Calculations on the (11-20) surface of MgSnN<sub>2</sub> (magnesium tin nitride) (space group R3m) (5.1 Å thick film) with PBE+D3(BJ) (remark: doubtful: the gap is so narrow that the bands may be crossed or inverted) yield a computed smallest direct gap of 0.223 eV. In experiments on bulk MgSnN2 (alloy, Fm-3m), the band gap is 2.3 eV.

Calculations on the (110) surface of indium antimonide-I (11.5 Å thick film) with WC yield a computed smallest direct gap of 0.664 eV. Measurements on bulk InSb (zinc blende, F-43m) find a band gap of 0.24 eV.

Calculations on the (010) surface of InGaPAs (space group Cm) (10.3 Å thick film) with HSE06@PBE yield a computed smallest direct gap of 1.668 eV.

Calculations on the (11-20) surface of Ga2AlAs3 (space group P3m1) (8.0 Å film) with r2SCAN+D3(BJ) yield a computed smallest direct gap of 1.742 eV.

With hybrid DFT (HSE06), we obtain for the (110) surface of rock-salt AgCl (space group Fm-3m) (21.2 Å film) a computed smallest direct gap of 2.507 eV. In the lab, bulk AgCl (Fm-3m) shows a smallest direct gap of 5.1 eV (roughly, at an unstated temperature, from the absorption edge).

Calculations on a sheet of Ge2AsP (space group Cm) (1 layer) with PBE+D3 yield a computed smallest direct gap of 1.696 eV.

Calculations on a freestanding sheet of γ-gallium selenide (space group R3m) (4 layers thick) with GLLB-SC yield a computed smallest direct gap of 1.930 eV. In the lab, GaSe (R3m) shows a band gap of 3.5 eV (film, doped, 1 layer, 77 K, Scanning tunnelling spectroscopy).

Calculations on Pb<sub>2</sub>SeS (space group P4/mmm) with DFT-PBEsol yield a computed smallest direct gap of 0.256 eV. Experimentally, PbS0.5Se0.5 (alloy, Fm-3m) has a band gap of 0.33 eV (300 K).

With WC, we obtain for the (110) surface of AgTaS<sub>3</sub> (space group Cmcm) (6.5 Å thick film) a computed smallest direct gap of 0.559 eV.

Calculations on the (0001) surface of alpha-Ga2O3 (space group R-3c) (6.7 Å film) with HSE06@PBE yield a computed smallest direct gap of 4.816 eV. Experiment gives bulk Ga2O3 (α (corundum), R-3c) a smallest direct gap of 5.3 eV.

With RPBE, we obtain for the (100) surface of GaAl<sub>4</sub>As<sub>5</sub> (space group Imm2) (8.1 Å thick film) a computed smallest direct gap of 1.277 eV.

Calculations on a freestanding sheet of 2H-tungsten disulfide (space group P6<sub>3</sub>/mmc) (thickness 1 layer) with DFT-PBEsol yield a computed smallest direct gap of 1.901 eV. When WS2 (P63/mmc) is measured, the smallest direct gap is 1.97 eV (roughly, as the A exciton's energy, at an unstated temperature, by spectroscopic ellipsometry, on exfoliated multilayer flakes).